Relaxed structures from a DFT study of Ba on Ge's site in GeSe2 (I-42d)

They can include metastable forms and reference structures, such as a clean host or a free molecule. Learned potentials proposed many of the starting structures, and made any amorphous part.

A periodic cell (BaGe15Se32, charge -2), relaxed in r2SCAN+rVV10 with forces of up to 0.11 eV/Å left:
48
Lattice="-11.5864 0 0 0 -11.5864 0 -5.7932 -5.7932 9.6418" pbc="T T T"
Ge -5.503 -11.531 0.039
Ge -0.107 -5.849 0.042
Ge -5.696 -5.81 0.101
Se -10.398 -10.38 0.903
Se -4.189 -4.321 1.212
Se -10.484 -4.142 1.155
Se -4.104 -10.083 1.301
Se -7.11 -7.298 1.286
Se -1.504 -7.276 1.259
Se -6.913 -1.34 1.351
Se -2.046 -1.497 1.713
Ge -11.526 -8.91 2.172
Ge -5.671 -8.754 2.481
Ge -5.611 -2.909 2.505
Ge -12.007 -2.831 2.528
Se -10.245 -12.993 3.357
Se -10.139 -7.362 3.383
Se -7.306 -4.293 3.412
Se -12.993 -10.166 3.607
Se -7.193 -10.18 3.629
Se -4.296 -7.287 3.738
Se -13.148 -4.395 3.894
Se -4.527 -13.157 4.11
Ge -8.798 -2.83 4.566
Ge -8.713 -8.697 4.676
Ge -14.307 -8.683 4.865
Ge -14.527 -14.551 5.152
Se -10.312 -4.315 5.581
Se -7.386 -7.025 5.727
Se -7.388 -12.969 5.829
Se -12.75 -7.208 5.808
Se -10.2 -10.046 5.976
Se -4.226 -10.064 6.129
Se -13.032 -13.035 6.229
Se -4.188 -4.514 6.431
Ge -8.836 -5.49 6.98
Ge -8.825 -11.607 7.099
Ge -14.061 -5.909 7.339
Ge -14.454 -11.534 7.403
Se -7.487 -15.779 8.215
Se -7.27 -10.264 8.3
Se -10.029 -7.156 8.271
Se -12.657 -15.886 8.418
Se -10.098 -13.044 8.466
Se -15.893 -13.014 8.582
Se -12.977 -10.131 8.635
Se -14.9 -7.441 8.744
Ba -6.278 -6.995 8.799

A periodic cell (BaGe15Se32), relaxed in r2SCAN+rVV10 with forces of up to 0.18 eV/Å left:
48
Lattice="-11.5864 0 0 0 -11.5864 0 -5.7932 -5.7932 9.6418" pbc="T T T"
Ge -5.911 -0.057 0.09
Ge -5.827 -5.859 0.248
Ge -11.505 -5.723 0.198
Se -10.636 -10.776 1.115
Se -0.785 -0.834 1.054
Se -1.343 -7.371 1.192
Se -9.945 -4.228 1.169
Se -4.543 -10.141 1.325
Se -4.367 -4.393 1.413
Se -7.309 -1.505 1.362
Se -7.335 -7.24 1.458
Ge -11.266 -2.564 2.256
Ge -11.685 -9.022 2.433
Ge -5.995 -8.84 2.615
Ge -5.767 -2.85 2.557
Se -12.866 -3.992 3.173
Se -10.159 -7.57 3.496
Se -13.246 -10.319 3.626
Se -4.297 -12.918 3.655
Se -4.481 -7.411 3.735
Se -9.948 -12.929 3.775
Se -7.407 -10.335 3.78
Se -7.095 -4.277 3.933
Ge -14.227 -14.318 4.622
Ge -14.507 -8.772 4.896
Ge -8.788 -14.566 4.982
Ge -8.786 -8.845 4.951
Se -3.705 -4.715 5.314
Se -10.365 -4.567 5.713
Se -12.786 -7.486 5.872
Se -12.863 -13.094 6.127
Se -7.444 -7.297 6.136
Se -7.372 -13.072 6.228
Se -4.293 -10.239 6.191
Se -10.216 -10.224 6.257
Ge -14.21 -6.035 7.074
Ge -9.071 -5.908 7.241
Ge -14.303 -11.58 7.277
Ge -8.765 -11.61 7.514
Ba -5.512 -15.511 7.687
Se -15.99 -6.996 8.04
Se -13.037 -16.009 8.393
Se -10.459 -7.401 8.469
Se -12.912 -10.174 8.554
Se -7.199 -10.153 8.588
Se -10.13 -13.1 8.739
Se -15.67 -12.887 8.74
Se -8.211 -16.073 8.773

A periodic cell (BaGe15Se32, charge +2), relaxed in r2SCAN+rVV10:
48
Lattice="-11.5864 0 0 0 -11.5864 0 -5.7932 -5.7932 9.6418" pbc="T T T"
Se -4.422 -4.31 0.796
Se -1.086 -2.344 0.784
Se -7.357 -1.385 0.948
Se -4.631 -9.904 1.036
Se -7.362 -7.088 0.952
Se -1.083 -7.636 1.27
Se -9.956 -4.842 1.299
Se -9.462 -9.912 1.955
Ge -5.941 -2.996 2.029
Ba -2.133 -11.485 2.102
Ge -5.954 -8.395 2.276
Ge -11.497 -3.41 2.402
Ge -11.108 -8.347 2.866
Se -7.263 -4.46 3.349
Se -4.498 -13.26 3.384
Se -7.639 -9.856 3.471
Se -4.355 -7.1 3.461
Se -10.192 -13.363 3.556
Se -13.009 -4.709 3.743
Se -9.978 -6.788 4.205
Se -12.528 -9.65 4.308
Ge -2.949 -3.104 4.551
Ge -8.497 -2.964 4.697
Ge -3.013 -8.495 4.873
Ge -8.723 -8.451 5.287
Se -13.184 -12.991 5.543
Se -7.097 -12.941 5.692
Se -4.469 -10.183 5.678
Se -4.524 -4.276 5.832
Se -10.035 -10.139 6.249
Se -9.613 -4.294 6.345
Se -6.902 -7.476 6.387
Se -13.395 -7.163 6.385
Ge -14.615 -11.667 6.924
Ge -8.583 -11.826 7.144
Ge -14.755 -5.481 7.315
Ge -8.162 -5.77 7.479
Se -15.945 -13.196 8.144
Se -10.31 -13.18 8.091
Se -13.164 -10.204 8.102
Se -12.977 -15.738 8.188
Se -7.303 -10.468 8.561
Se -9.811 -7.031 8.706
Se -6.399 -16.331 8.801
Se -16.327 -6.431 8.864
Ge -11.637 -11.601 9.273
Ge -11.692 -5.704 9.422
Ge -17.24 -11.83 9.583

A periodic cell (BaGe15Se32, charge +4), relaxed in r2SCAN+rVV10 with forces of up to 0.17 eV/Å left:
48
Lattice="-11.5864 0 0 0 -11.5864 0 -5.7932 -5.7932 9.6418" pbc="T T T"
Ge -6.108 -0.439 0.077
Ge -11.494 -5.729 0.174
Ge -5.89 -5.71 0.199
Se -11.919 -0.767 0.918
Se -1.189 -7.553 1.069
Se -7.217 -7.493 1.119
Se -10.181 -10.758 1.299
Se -4.314 -10.814 1.314
Se -10.001 -4.351 1.381
Se -4.508 -4.288 1.485
Se -7.507 -1.53 1.584
Ge -11.408 -9.01 2.415
Ge -5.694 -8.74 2.386
Ge -11.302 -2.636 2.386
Ge -5.954 -2.896 2.753
Se -13.154 -3.869 3.121
Se -4.172 -7.225 3.311
Se -13.125 -10.36 3.418
Se -9.93 -7.475 3.431
Se -10.037 -12.981 3.924
Se -6.918 -10.13 3.863
Se -4.594 -12.93 3.999
Se -7.226 -4.433 4.017
Ge -14.236 -8.595 4.491
Ge -14.382 -14.266 4.753
Ge -8.518 -8.686 4.915
Ge -8.862 -3.067 5.062
Se -12.611 -7.223 5.442
Se -3.969 -4.616 5.62
Se -10.554 -4.566 5.745
Se -9.964 -10.178 6.034
Se -12.967 -12.915 6.091
Se -4.129 -9.545 6.274
Se -7.406 -13.265 6.389
Se -7.496 -7.09 6.431
Ge -14.132 -6.119 6.831
Ge -14.345 -11.442 7.324
Ge -9.448 -5.989 7.304
Ge -8.644 -11.503 7.483
Se -15.616 -7.768 7.857
Ba -5.933 -15.695 8.132
Se -10.618 -7.686 8.403
Se -13.213 -16.272 8.47
Se -15.79 -12.858 8.525
Se -10.19 -12.842 8.628
Se -7.125 -10.062 8.616
Se -13.024 -10.021 8.61
Se -9.114 -15.811 8.965

A periodic cell (BaGe31Se64, charge -2), relaxed in r2SCAN+rVV10:
96
Lattice="0 -11.5864 -9.6418 -11.5864 0 -9.6418 11.5864 0 -9.6418" pbc="T T T"
Se -1.288 -10.093 -25.401
Ge -2.838 -8.781 -24.17
Se -4.305 -10.185 -22.937
Se 1.489 -10.073 -22.874
Se -1.464 -7.295 -22.929
Ge 2.891 -11.548 -21.684
Se -7.176 -10.241 -20.578
Se -4.39 -7.239 -20.552
Se -1.446 -4.394 -20.559
Se -1.464 -10.168 -20.486
Se 1.461 -7.197 -20.507
Se 4.307 -10.134 -20.419
Ge -0.003 -11.584 -19.269
Ge -0.013 -5.802 -19.291
Ge -5.779 -11.578 -19.24
Ge 5.78 -5.792 -19.221
Se -7.301 -7.277 -18.228
Se -4.306 -4.291 -18.244
Se 1.42 -10.123 -18.063
Se -1.464 -7.274 -18.132
Se 7.173 -10.161 -17.969
Se -4.378 -10.099 -18.04
Se -9.738 -9.614 -17.956
Se 4.321 -7.217 -17.99
Se 1.333 -4.415 -17.954
Se -1.851 -1.954 -17.997
Ge -0.043 -8.686 -16.866
Ge -5.849 -8.615 -16.914
Ge -5.745 -2.953 -16.916
Ge 5.724 -8.704 -16.802
Ge -11.334 -8.531 -16.785
Ge -0.273 -3.045 -16.808
Ge 5.836 -2.885 -16.797
Se -4.36 -7.136 -15.819
Se -7.234 -4.432 -15.82
Se 1.261 -1.488 -15.765
Se -1.515 -10.083 -15.67
Se 4.275 -10.142 -15.604
Se -7.226 -9.994 -15.575
Se 1.39 -7.295 -15.586
Se 7.246 -7.31 -15.633
Se 4.306 -4.281 -15.64
Se -4.367 -1.571 -15.582
Se -10.189 -7.044 -15.324
Se -1.425 -4.527 -15.346
Ge -3.033 -8.631 -14.54
Ge -8.562 -2.939 -14.535
Ge 2.805 -2.807 -14.536
Ge 2.793 -8.77 -14.358
Ge -8.653 -8.547 -14.361
Ge -2.951 -3.026 -14.365
Se -4.555 -10.161 -13.595
Se -7.041 -1.417 -13.578
Se 4.26 -7.264 -13.256
Se -1.581 -7.205 -13.33
Se -10.019 -4.361 -13.329
Se 1.434 -4.289 -13.288
Se 7.3 -4.31 -13.26
Se 4.281 -1.402 -13.313
Se -1.502 -1.508 -13.234
Se 1.495 -10.341 -13.131
Se -7.16 -7.221 -13.075
Se -4.446 -4.347 -13.074
Ge -3.093 -11.299 -12.108
Ge 8.689 -5.841 -12.094
Ge 2.868 -5.741 -12.089
Ge -8.507 -0.28 -12.095
Ge -2.973 -5.847 -11.983
Ge -8.635 -5.726 -11.981
Ge -2.906 -0.042 -12.035
Se 7.156 -1.336 -10.953
Se -2.07 -9.687 -10.901
Se 1.415 -7.186 -10.909
Se -1.488 -4.381 -10.852
Se 4.353 -4.331 -10.907
Se -9.55 -1.884 -10.896
Se -4.321 -1.451 -10.761
Se 1.449 -1.418 -10.847
Se -4.314 -7.289 -10.663
Se -7.297 -4.288 -10.653
Ba -0.003 -11.556 -9.727
Ge 5.778 -5.784 -9.674
Ge -0.013 -5.777 -9.637
Ge 5.768 0.001 -9.607
Se 1.446 -4.311 -8.481
Se -1.426 -1.45 -8.41
Se 4.366 -1.47 -8.397
Se -1.354 -7.169 -8.302
Se -4.351 -4.371 -8.344
Se -7.19 -1.413 -8.319
Ge 0.036 -2.89 -7.214
Se -1.41 -4.281 -5.95
Se 1.506 -1.486 -6.022
Se -4.297 -1.443 -5.967
Ge -2.812 -2.809 -4.719
Se -1.511 -1.241 -3.495

A periodic cell (BaGe31Se64), relaxed in r2SCAN+rVV10:
96
Lattice="0 -11.5864 -9.6418 -11.5864 0 -9.6418 11.5864 0 -9.6418" pbc="T T T"
Ge -0.149 -8.939 -26.483
Se -1.612 -10.163 -25.084
Ge 2.814 -8.733 -24.108
Se 1.433 -10.156 -22.811
Se -4.43 -10.12 -22.835
Se -1.558 -7.224 -22.846
Ge -8.352 -11.524 -21.887
Se -1.52 -10.185 -20.451
Se 4.373 -10.162 -20.548
Se -7.068 -10.038 -20.53
Se -4.492 -7.349 -20.457
Se 1.429 -7.141 -20.522
Se -1.719 -4.531 -20.322
Ge 5.885 -11.56 -19.367
Ge -5.878 -5.86 -19.237
Ge 0.008 -5.759 -19.243
Se 1.35 -4.013 -18.302
Se 7.308 -10.058 -18.205
Se 4.368 -7.245 -18.213
Se -4.395 -4.358 -18.155
Se 1.419 -10.137 -18.138
Se -10.725 -10.819 -18.013
Se -4.398 -10.21 -17.986
Se -7.327 -7.288 -18.034
Se -1.406 -7.192 -18.034
Se -0.992 -0.731 -17.735
Ge 5.824 -8.652 -16.99
Ge -5.874 -8.747 -16.864
Ge 0.031 -8.68 -16.893
Ge 5.709 -3.022 -16.889
Ge 0.095 -2.665 -16.734
Se -4.174 -1.434 -15.903
Se 4.376 -10.089 -15.813
Se -10.256 -7.425 -15.774
Se -4.433 -7.212 -15.786
Se -7.233 -4.299 -15.764
Se -1.383 -4.216 -15.764
Se -7.378 -10.182 -15.706
Se -1.464 -10.073 -15.722
Se 1.489 -7.221 -15.745
Se 7.188 -7.205 -15.687
Se 4.286 -4.493 -15.686
Se 1.642 -1.472 -15.436
Ge 2.925 -8.69 -14.559
Ge -2.956 -8.609 -14.575
Ge 8.623 -3.033 -14.556
Ge -2.886 -2.855 -14.51
Ge 8.558 -8.64 -14.402
Ge 2.977 -3.063 -14.333
Se -7.035 -1.251 -13.772
Se -4.526 -10.005 -13.505
Se -1.478 -7.159 -13.431
Se -10.115 -4.26 -13.368
Se 1.571 -10.162 -13.306
Se 4.329 -7.287 -13.262
Se -7.34 -7.205 -13.342
Se -4.343 -4.308 -13.349
Se 1.444 -4.446 -13.174
Se 7.162 -4.339 -13.202
Se -1.502 -1.455 -13.198
Se 4.374 -1.545 -13.151
Ge -3.021 -11.324 -12.267
Ge -2.907 -5.784 -12.153
Ge -8.711 -5.709 -12.113
Ge 2.832 -5.962 -11.992
Ge 8.486 -5.906 -12.038
Ge 2.9 -0.056 -12.027
Ge -2.99 -0.017 -12.017
Se -1.387 -10.276 -11.129
Se -4.348 -7.255 -10.997
Ba 11.218 -1.751 -11.045
Se 7.301 -1.364 -11.022
Se -7.225 -4.309 -10.923
Se 1.352 -7.417 -10.836
Se -1.467 -4.451 -10.824
Se 4.245 -4.467 -10.812
Se -9.047 -1.525 -10.809
Se -4.422 -1.47 -10.814
Se 1.426 -1.471 -10.819
Ge -5.784 -5.816 -9.788
Ge -0.084 -5.969 -9.626
Ge -5.858 -0.021 -9.594
Ge -0.045 -0.036 -9.632
Se -1.524 -7.457 -8.467
Se -4.4 -4.381 -8.511
Se 4.417 -1.397 -8.528
Se 1.354 -4.482 -8.447
Se -1.486 -1.496 -8.438
Se -7.276 -1.437 -8.271
Ge -0.055 -2.986 -7.264
Ge 5.815 -2.863 -7.311
Se -1.473 -4.465 -6.058
Se -4.445 -1.621 -6.052
Se 1.405 -1.498 -6.139
Ge 2.968 -2.803 -4.915
Se -1.704 -1.189 -4.135

A periodic cell (BaGe31Se64, charge +2), relaxed in r2SCAN+rVV10:
96
Lattice="0 -11.5864 -9.6418 -11.5864 0 -9.6418 11.5864 0 -9.6418" pbc="T T T"
Ge -0.071 -8.913 -26.384
Se -1.655 -10.134 -25.137
Ge 2.841 -8.731 -24.077
Ge -2.948 -8.573 -23.954
Se -4.391 -10.056 -22.798
Se 1.41 -10.125 -22.801
Se -1.45 -7.176 -22.779
Ge -2.923 -11.544 -21.658
Ge 2.868 -5.82 -21.686
Ge -2.883 -5.708 -21.588
Se -7.272 -10.189 -20.556
Se 4.379 -10.266 -20.457
Se -1.464 -10.144 -20.422
Se -4.307 -7.199 -20.423
Se 1.438 -7.183 -20.377
Se -1.436 -4.249 -20.409
Se 8.264 -9.931 -20.099
Ge -5.813 -5.816 -19.244
Ge 0.024 -5.682 -19.207
Se 4.471 -7.32 -18.255
Se -4.401 -10.165 -18.084
Se 1.43 -10.173 -18.063
Se -7.273 -7.269 -18.089
Se 1.48 -4.139 -18.136
Se 7.342 -10.646 -18.017
Se -1.402 -7.157 -17.998
Se -4.391 -4.346 -18.041
Se -0.874 -0.716 -18.001
Se -10.604 -10.794 -17.88
Ge 5.975 -8.576 -16.974
Ge -5.871 -8.748 -16.899
Ge 0.039 -8.666 -16.875
Ge 0.129 -2.655 -16.885
Ge -5.856 -2.992 -16.78
Se -1.441 -4.112 -15.889
Se -7.44 -10.167 -15.799
Se 4.561 -10.062 -15.828
Se 1.545 -7.205 -15.759
Se 7.383 -7.144 -15.762
Se -1.404 -10.147 -15.683
Se -10.231 -7.359 -15.699
Se -4.417 -7.303 -15.69
Se 4.411 -4.384 -15.677
Se -4.422 -1.441 -15.666
Se -7.28 -4.462 -15.622
Se 1.565 -1.442 -15.47
Ge -2.988 -8.8 -14.554
Ge 3.077 -8.607 -14.631
Ge -2.843 -2.792 -14.517
Ge -8.706 -2.98 -14.432
Ge 2.955 -3.008 -14.426
Ge 8.64 -2.848 -14.423
Se 1.785 -10.326 -13.675
Se -4.647 -10.208 -13.596
Se -4.227 -4.36 -13.403
Se -7.117 -1.577 -13.396
Se 4.476 -7.266 -13.272
Se 1.49 -4.455 -13.261
Se -10.171 -4.448 -13.295
Se 7.24 -4.369 -13.258
Se -1.519 -7.436 -13.233
Se -7.284 -7.326 -13.213
Se 4.315 -1.492 -13.219
Se -1.457 -1.395 -13.222
Ge -2.848 -5.775 -12.116
Ge 2.998 -5.84 -12.1
Ge -8.56 -0.19 -12.149
Ge 8.013 -0.152 -12.102
Ge 2.844 -0.058 -12.038
Ba -0.147 -9.969 -11.143
Se -10.254 -1.228 -11.081
Se -4.484 -7.061 -11.006
Se -1.378 -4.41 -10.863
Se -7.356 -4.265 -10.879
Se 6.904 -1.805 -10.869
Se -4.373 -1.434 -10.876
Se 1.595 -7.237 -10.756
Se 4.335 -4.381 -10.827
Se 1.417 -1.487 -10.814
Ge -5.837 -5.623 -9.715
Ge -5.836 -0.006 -9.672
Ge 0.013 -5.863 -9.614
Ge 5.558 -0.327 -9.619
Ge -0.026 -0.033 -9.61
Se -1.366 -7.542 -8.615
Se -4.348 -4.313 -8.457
Se -7.263 -1.478 -8.474
Se -1.464 -1.509 -8.436
Se 1.4 -4.442 -8.348
Se 4.166 -1.559 -8.224
Ge -5.802 -2.882 -7.249
Ge -0.038 -2.935 -7.198
Se 1.399 -1.528 -5.971
Se -4.373 -1.44 -6.033
Se -1.477 -4.312 -5.916
Se -1.688 -1.306 -3.372

A periodic cell (BaGe31Se64, charge +4), relaxed in r2SCAN+rVV10:
96
Lattice="0 -11.5864 -9.6418 -11.5864 0 -9.6418 11.5864 0 -9.6418" pbc="T T T"
Ge -0.113 -8.87 -26.437
Se -1.628 -10.166 -25.192
Ge 2.787 -8.654 -24.054
Ge -2.946 -8.625 -23.983
Se -4.413 -10.099 -22.841
Se 1.383 -10.045 -22.759
Se -1.437 -7.236 -22.799
Ge -2.968 -11.57 -21.663
Ge -2.862 -5.759 -21.599
Ge 2.896 -5.644 -21.506
Se -4.306 -7.256 -20.471
Se -7.533 -10.353 -20.385
Se -1.544 -10.157 -20.411
Se 4.332 -10.224 -20.443
Se 1.413 -7.102 -20.424
Se -1.438 -4.272 -20.398
Se 8.158 -9.888 -20.106
Ge -5.832 -5.879 -19.309
Ge -0.008 -5.685 -19.142
Se 4.486 -7.298 -18.233
Se -0.707 -0.724 -18.22
Se -4.443 -10.146 -18.097
Se 1.401 -10.127 -18.126
Se -7.312 -7.308 -18.129
Se -4.402 -4.441 -18.076
Se 7.322 -10.65 -17.996
Se -1.434 -7.174 -17.977
Se 1.491 -4.204 -18.049
Se -10.54 -10.718 -17.929
Ge 5.956 -8.605 -16.963
Ge -5.906 -8.738 -16.88
Ge -0.001 -8.699 -16.866
Ge -5.853 -3.016 -16.906
Ge 0.159 -2.622 -16.89
Ge 5.839 -2.922 -16.773
Se -1.451 -4.069 -15.953
Se 4.507 -10.107 -15.869
Se -10.239 -7.331 -15.775
Se 7.379 -7.184 -15.761
Se -4.431 -1.463 -15.78
Se -1.453 -10.167 -15.677
Se -7.437 -10.122 -15.684
Se -4.43 -7.288 -15.711
Se 1.492 -7.277 -15.675
Se -7.328 -4.444 -15.687
Se 4.412 -4.398 -15.599
Se 1.553 -1.388 -15.464
Ge -3.015 -8.783 -14.554
Ge 3.058 -8.678 -14.614
Ge -2.856 -2.775 -14.563
Ge 2.932 -2.978 -14.422
Ge 8.749 -2.864 -14.374
Se 1.727 -10.432 -13.637
Se -4.671 -10.176 -13.579
Se -6.905 -1.435 -13.612
Se -4.249 -4.34 -13.459
Se -1.536 -7.402 -13.256
Se -7.415 -7.014 -13.325
Se 1.465 -4.459 -13.304
Se -1.482 -1.378 -13.252
Se 4.44 -7.365 -13.232
Se 7.306 -4.351 -13.231
Se 4.284 -1.459 -13.219
Se -10.071 -3.693 -12.884
Ge -8.434 -0.265 -12.309
Ge 2.973 -5.851 -12.15
Ge -2.859 -5.727 -12.148
Ge 8.002 -0.12 -12.098
Ge 2.819 -0.02 -12.039
Se -9.907 -1.921 -11.293
Ba -0.279 -9.891 -11.166
Se -4.495 -7.023 -11.054
Se -1.398 -4.364 -10.89
Se 4.346 -4.417 -10.891
Se 6.884 -1.781 -10.902
Se -4.458 -1.454 -10.894
Se 1.37 -1.459 -10.854
Se 1.569 -7.228 -10.776
Se -7.239 -4.176 -10.725
Ge -0.013 -5.832 -9.662
Ge 5.551 -0.29 -9.655
Ge -5.747 -5.634 -9.633
Ge -5.858 -0.066 -9.591
Ge -0.064 -0.024 -9.628
Se -1.404 -7.513 -8.666
Se 1.403 -4.43 -8.407
Se -4.277 -4.307 -8.371
Se -1.489 -1.496 -8.423
Se 4.154 -1.601 -8.333
Se -7.234 -1.48 -8.29
Ge -0.024 -2.929 -7.248
Se 1.407 -1.413 -6.117
Se -4.28 -1.465 -5.974
Se -1.284 -4.311 -5.791
Ge 3.029 -2.731 -5.01
Se -1.664 -1.228 -3.338

A periodic cell (BaGe31Se64, charge -1, atomic moments summing to 0.7 μB), relaxed in r2SCAN+rVV10:
96
Lattice="0 -11.5864 -9.6418 -11.5864 0 -9.6418 11.5864 0 -9.6418" pbc="T T T"
Ge 0.035 -8.884 -26.588
Se -1.467 -10.077 -25.156
Se 1.514 -10.15 -22.886
Se -4.351 -10.098 -22.877
Se -1.458 -7.172 -22.882
Se -7.136 -10.169 -20.597
Se -1.461 -10.176 -20.511
Se 4.417 -10.149 -20.503
Se -4.324 -7.263 -20.518
Se 1.494 -7.156 -20.534
Se -1.447 -4.368 -20.492
Ge 5.912 -11.558 -19.312
Ge -5.776 -5.834 -19.317
Ge 0.092 -5.724 -19.288
Se -7.256 -7.285 -18.183
Se -4.308 -4.331 -18.213
Se -10.495 -10.589 -18.063
Se -4.382 -10.203 -18.099
Se 1.448 -10.13 -18.146
Se 7.322 -10.1 -18.077
Se 4.391 -7.251 -18.134
Se -1.372 -7.164 -18.126
Se 1.377 -4.087 -18.15
Se -1.406 -1.116 -17.148
Ge -5.845 -8.737 -16.965
Ge 0.029 -8.663 -16.939
Ge 5.836 -8.663 -16.904
Ge 5.809 -2.97 -16.897
Ge -0.027 -2.881 -16.608
Se -4.392 -7.204 -15.895
Se -7.247 -4.409 -15.866
Se -7.344 -10.145 -15.79
Se -1.475 -10.074 -15.801
Se 4.37 -10.117 -15.759
Se -10.189 -7.326 -15.745
Se 1.47 -7.259 -15.694
Se -4.262 -1.571 -15.736
Se 7.214 -7.199 -15.643
Se 4.433 -4.438 -15.634
Se -1.35 -4.478 -15.475
Se 1.605 -1.56 -15.504
Ge -2.983 -8.633 -14.651
Ge -8.702 -8.684 -14.521
Ge 2.895 -8.747 -14.507
Ge 8.669 -8.616 -14.423
Ge -2.878 -3.001 -14.421
Ge 3.037 -3.013 -14.356
Se -7.047 -1.361 -13.761
Se -4.564 -10.087 -13.674
Se -10.048 -4.4 -13.458
Se -1.528 -7.22 -13.441
Se 1.543 -10.256 -13.295
Se -7.216 -7.274 -13.306
Se 4.334 -7.323 -13.267
Se -4.392 -4.374 -13.24
Se 1.523 -4.417 -13.186
Se 7.27 -4.278 -13.244
Se -1.492 -1.501 -13.209
Se 4.446 -1.499 -13.178
Ge -3.06 -11.246 -12.29
Ge -8.434 -0.119 -12.243
Ge -2.932 -5.865 -12.109
Ge -8.628 -5.758 -12.146
Ge 8.656 -5.777 -12.066
Ge -2.939 -0.016 -12.059
Ge 2.97 -0.016 -12.059
Ge 2.881 -5.947 -12.009
Se -1.673 -9.944 -11.09
Se 7.341 -1.319 -10.999
Se 1.4 -7.402 -10.861
Se -4.309 -7.322 -10.867
Se -1.438 -4.472 -10.909
Se 4.327 -4.447 -10.871
Se -7.221 -4.336 -10.874
Se -9.284 -1.748 -10.947
Se -4.364 -1.48 -10.862
Se 1.489 -1.443 -10.869
Ba 11.001 -1.191 -10.439
Ge -0.047 -5.944 -9.672
Ge -5.766 -5.833 -9.737
Ge -5.835 -0.059 -9.663
Ge 0.01 -0.02 -9.683
Se -4.34 -4.386 -8.508
Se 1.4 -4.437 -8.537
Se -1.431 -1.492 -8.507
Se 4.45 -1.427 -8.502
Se -1.449 -7.349 -8.409
Se -7.24 -1.498 -8.378
Ge -0.001 -2.967 -7.317
Ge 5.828 -2.948 -7.321
Se 1.469 -1.519 -6.168
Se -1.429 -4.392 -6.06
Se -4.322 -1.528 -6.097
Ge 2.987 -2.91 -4.978
Ge -2.853 -2.91 -4.884
Se -1.571 -1.183 -3.891

A periodic cell (BaGe31Se64, charge +1, atomic moments summing to 0.6 μB), relaxed in r2SCAN+rVV10:
96
Lattice="0 -11.5864 -9.6418 -11.5864 0 -9.6418 11.5864 0 -9.6418" pbc="T T T"
Ge -0.142 -8.931 -26.489
Se -1.593 -10.162 -25.095
Ge 2.826 -8.74 -24.103
Se -1.524 -7.191 -22.864
Se 1.453 -10.173 -22.819
Se -4.373 -10.119 -22.832
Ge -8.176 -11.512 -21.818
Ge -2.904 -11.572 -21.663
Se 4.387 -10.173 -20.533
Se -6.995 -9.952 -20.489
Se 1.413 -7.139 -20.508
Se -1.464 -10.155 -20.433
Se -4.406 -7.288 -20.449
Se -1.657 -4.434 -20.36
Ge 5.88 -11.578 -19.338
Ge -5.686 -11.465 -19.238
Ge -5.827 -5.826 -19.235
Ge -0.004 -5.735 -19.242
Se 1.363 -4.038 -18.262
Se 7.301 -10.085 -18.161
Se 4.373 -7.267 -18.16
Se 1.457 -10.1 -18.11
Se -4.346 -4.352 -18.124
Se -10.705 -10.829 -17.987
Se -7.264 -7.268 -18.028
Se -1.4 -7.165 -18.005
Se -4.283 -10.119 -17.915
Se -0.968 -0.756 -17.818
Ge 5.653 -3.041 -16.952
Ge 0.047 -8.662 -16.865
Ge 5.824 -8.683 -16.941
Ge -5.81 -8.677 -16.809
Ge 0.09 -2.663 -16.737
Se -4.14 -1.429 -15.856
Se 4.384 -10.124 -15.751
Se -10.217 -7.437 -15.8
Se -7.294 -10.15 -15.668
Se -1.422 -10.061 -15.669
Se -4.373 -7.172 -15.699
Se 7.183 -7.212 -15.67
Se 4.24 -4.485 -15.729
Se -7.181 -4.294 -15.732
Se -1.358 -4.22 -15.729
Se 1.492 -7.249 -15.64
Se 1.657 -1.46 -15.463
Ge 8.563 -3.03 -14.596
Ge 2.948 -8.724 -14.489
Ge -2.91 -8.605 -14.505
Ge -2.849 -2.856 -14.469
Ge 8.592 -8.622 -14.403
Ge 2.968 -3.047 -14.328
Se -6.948 -1.286 -13.717
Se -4.489 -10.007 -13.451
Se -7.348 -7.179 -13.359
Se -1.436 -7.136 -13.377
Se -4.315 -4.278 -13.28
Se -10.066 -4.159 -13.273
Se 1.642 -10.229 -13.159
Se 4.343 -7.26 -13.247
Se 7.137 -4.344 -13.233
Se 4.391 -1.55 -13.154
Se -1.442 -1.455 -13.181
Se 1.456 -4.429 -13.15
Ge -3.017 -11.363 -12.212
Ge -2.873 -5.768 -12.103
Ge 8.539 -5.836 -12.06
Ge -8.709 -5.725 -12.082
Ge 2.86 -5.926 -11.963
Ge 2.924 -0.061 -12.02
Se -1.345 -10.319 -11.125
Ba 11.475 -1.691 -11.133
Se -4.273 -7.296 -10.962
Se 7.309 -1.388 -10.964
Se -7.128 -4.399 -10.931
Se 1.39 -7.379 -10.799
Se -1.445 -4.424 -10.771
Se 4.282 -4.432 -10.794
Se 1.453 -1.461 -10.792
Se -4.371 -1.416 -10.806
Se -8.704 -1.597 -10.643
Ge -5.742 -5.908 -9.756
Ge -0.048 -5.935 -9.586
Ge 0.007 -0.006 -9.607
Se -4.416 -4.345 -8.554
Se -1.501 -7.451 -8.474
Se 4.431 -1.416 -8.483
Se 1.392 -4.46 -8.396
Se -1.441 -1.46 -8.411
Se -7.243 -1.205 -8.261
Ge 5.865 -2.858 -7.285
Ge -0.026 -2.957 -7.234
Se -1.48 -4.434 -6.068
Se -4.501 -1.605 -6.132
Se 1.429 -1.468 -6.085
Ge 3.018 -2.784 -4.913
Se -1.766 -1.223 -4.112
